DFT results

At the r2SCAN level, Si6Ge5C [Cm] (applied [001]–[010] shear of +3.6%) shows an average nearest-neighbor distance of 2.183 Å, a shortest Si–X distance (X in the first shell) of 1.956 Å and a maximum distance from Si to its first-shell neighbors of 2.361 Å.

At the revTPSS level, Ba2ZrPbO6 [Fm-3m] shows an atomic volume of 15 Å^3/atom.

At the SevenNet-l3i5 (machine-learned potential) level, ThAu [Cmcm] (+3% biaxial strain in the (001) plane) shows a strain energy of 10.51 meV atom⁻¹ and an average in-plane stress (tensile positive) of 2.121 GPa.

According to GFN1-xTB (tight binding), GeSi4C4Sn [P3m1] (+1.6% biaxial strain parallel to (11-20)) has a calculated electronic band gap of 0.0 eV.

At the LDA level, ordered Zr0.5Ti0.5O2 [Cm] (+0.8% [010] uniaxial strain) (remark: doubtful) shows an electron effective mass m* of 3.71 m₀.

According to rVV10, Ge2C3 [R-3m] (lattice parameters set to Si2C3 values) has an electronic DOS in a window of about ±0.2 eV centered on the Fermi energy of 0.151 states/eV per atom.

According to PBE, Mn3Co3Pt2 [P4mm] (+2% biaxial strain parallel to (001)) (remark: not the ground state) has an electronic DOS in a window of about ±0.2 eV centered on the Fermi energy of 0.896 states/eV per atom, a spin polarization ratio near the Fermi energy of -40.23 %, a largest single-site spin moment (m_max) of 3.514 Bohr magnetons and an average in-plane stress (tensile positive) of 2.228 GPa.

According to PET-OMat-S (machine-learned potential), BiTiO3 [R3m] has an atomic volume of 13 Å^3/atom.

According to revPBE, ordered Hf0.75Ti0.25O2 [P-4m2] (lattice parameters set to Hf3ZrO8 values) has an electron effective mass m* of 1.34 m₀.

According to SevenNet-0 (machine-learned potential), CsCl-type CuZr (+1.5% biaxial strain parallel to (111)) has a strain energy of 3.816 meV atom⁻¹ and an average in-plane stress (tensile positive) of 2.356 GPa.

According to LDA, La2NiSnO6 [P4/mmm] (on the lattice of La2NiGeO6) (remark: doubtful) has a largest single-site spin moment (m_max) of 0.413 Bohr magnetons.

At the PBE+D3(BJ) level, NbMo3S8 [Imm2] (+0.8% biaxial strain parallel to (010)) shows a calculated electronic band gap of 0.0 eV.

According to MACE-MPA-0+D3(BJ) (machine-learned potential), 3R-GaSe (+1.5% biaxial strain parallel to (0001)) has an atomic volume of 25 Å^3/atom. Experiment gives unstrained GaSe (P63/mmc) a volume of 24.13 Å³/atom (diffraction).

At the PBE level, ordered Sn0.5Si0.5O2 [I-4] (lattice parameters set to GeSiO4 values) (remark: doubtful) shows a hole effective mass m_h* harmonically averaged over directions of 3.485 m₀.

At the r2SCAN level, a free-standing 2D crystal of FeTe (lattice parameters set to FeSe values) (remark: doubtful) shows an E_vac − E_F of 5.0 eV.

At the PBEsol level, Fe9PtPd2 [Cmmm] shows a net magnetization of 2.1 μB/atom.

At the PET-OMAD-S (machine-learned potential) level, Al6Sb5Bi [P-4m2] shows a second-order elastic constant C44 of 36.63 GPa.

According to PBE+D3(BJ), ordered W0.5Mo0.5Se2 [Pmma] (+3% biaxial strain parallel to (100)) has a calculated electronic band gap of 0.7 eV. In the lab, W0.5Mo0.5Se2 (monolayer, P63/mmc) shows an optical gap of 1.57 eV (monolayer, 300 K, photoluminescence).

According to PBE+D3(BJ), trigonal Se [P3221] (-3.6% biaxial strain in the (0001) plane, other dimensions held) (remark: doubtful) has a strain energy of 11.38 meV atom⁻¹.

According to r2SCAN, Ge3Sb4 [P6_3/m] (remark: without LO-TO splitting) has a highest phonon wavenumber at q = 0 (without LO–TO splitting) of 222 cm-1.

According to PBEsol, NaAs [P4/mmm] has a lowest optical phonon frequency at Γ (imaginary shown as negative) of 138.3 cm-1.

At the LDA level, Bi2O2Se [I4/mmm] shows a calculated electronic band gap of 0.4 eV.

At the rev-vdW-DF2 level, GeSe [Pnma] (on the lattice of GeS) shows an average distance from the Se site to its 3 nearest neighbors of 2.544 Å.

At the PBEsol level, ordered Ge0.9Si0.1 [R3m] (-0.5% biaxial strain parallel to (0001)) (remark: doubtful: the gap is so narrow that the bands may be inverted) shows an electron effective mass m* of 0.02 m₀.

At the LDA level, GaVCGe [P3m1] (under an applied pressure of 3 GPa) shows an electronic DOS in a window of about ±0.2 eV centered on the Fermi energy of 0.653 states/eV per atom and a spin polarization ratio near the Fermi energy of 3.64 %.

At the rev-vdW-DF2 level, PbReSe4 [P3m1] (under an applied pressure of 0.5 GPa) shows an atomic volume of 23 Å^3/atom.

At the PET-OMat-S (machine-learned potential) level, FeGa2Te4 [P-42m] shows an atomic volume of 31 Å^3/atom.

At the PBEsol level, Ta3CN2 [Amm2] (ε = +2.4% along [100], all other strain components zero) (remark: doubtful: the average over energy may be far from the value at the Fermi level itself, and can even change the other way) shows an electronic DOS in a window of about ±0.2 eV centered on the Fermi energy of 0.225 states/eV per atom.

According to PET-MAD-S 1.6 (machine-learned potential), Ta3NbO10 [Amm2] (at 1.5 GPa) (remark: without LO-TO splitting) has a highest phonon wavenumber at q = 0 (without LO–TO splitting) of 1010 cm-1.

At the r2SCAN level, Hf2Si2SO7 [Cm] shows an atomic volume of 12 Å^3/atom.

At the PET-OMat-S (machine-learned potential) level, AgS4I [I4_1/a] shows a formation enthalpy of 0.3 eV per atom.

At the PBE level, Mo6Co4Ni2B [Fd-3m] shows a formation enthalpy of -0.1 eV per atom.